## GaAl3Sb4 (P-4m2)
HSE06@PBE results
calculated energy band gap: 1.39 eV

## MoSi2-type Ti₂Zn
hybrid DFT (HSE06) results
calculated energy band gap: 0.00 eV

## KCuO (Cmcm)
SevenNet-l3i5 (machine-learned potential) results
V/N: 22.0 A^3/atom
experiment: KCuO (I-4m2): volume = 19.82 Å³/atom (diffraction)

## Al₂Se₂Te (I4₁md), -3% uniaxial deformation along [100]
DFT-PBEsol results
strain energy: 4.241 meV per atom
σ (uniaxial, tension positive): -1.650 GPa

## ordered KAuSe₁.₅S₀.₅ (Amm2)
PET-OMat-S (machine-learned potential) results
remark: without LO-TO splitting
ω_max(Γ): 298 cm-1

## AlNbO₄ (F-43m)
DFT-PBEsol results
min. optical phonon freq. at Γ (imag. as negative): 49.31 cm-1

## ZrNbAlGa₃ (R3m)
PET-MAD-S 1.6 (machine-learned potential) results
formation energy per atom: -0.43 eV/atom

## KNaCd2Bi2 (P4mm), on the lattice of KNaMg2Bi2
DFT-PBEsol results
density of states within about 0.2 eV of the Fermi energy: 0.104 states/eV per atom